Within PET-OMAD-S (machine-learned potential), Cr3Si-type Nb3Sb is found to have a cell volume per atom of 18.0 Å^3/atom. Experimentally, Nb3Sb (Pm-3n) has a volume of 18.19 Å³/atom (diffraction).